* CaYCuZn in F4̄3m, #216: PET-OMat-S (machine-learned potential) volume 22.4 Å³/atom
* Ag₂InGaSSe₃ in P1, #1: DFT (LDA) volume 24.3 Å³/atom
* scheelite-type ScVO₄, -1.5% equibiaxial strain in (001): WC volume 10.2 Å³/atom; vs experimental value: unstrained ScVO4 (I41/amd): volume 11.72 Å³/atom (diffraction)
* V₄CrFe in P4/mmm, #123, +2% equibiaxial strain in (001): DFT-PBEsol volume 12.3 Å³/atom
* ordered Ge₀.₂₅Si₀.₇₅ in I4̄2d, #122, under uniaxial strain of +1.5% in the [100] direction: Tersoff (force field) volume 20.8 Å³/atom
* BaSI in C2/m, #12: BLYP+D3 volume 37.2 Å³/atom
* AgAuO₂ in Cmcm, #63: vdW-DF2 volume 17.0 Å³/atom
* Cu₂ZrTe₃ in C2/m, #12, P = 4 GPa: MACE-MPA-0 (machine-learned potential) volume 23.3 Å³/atom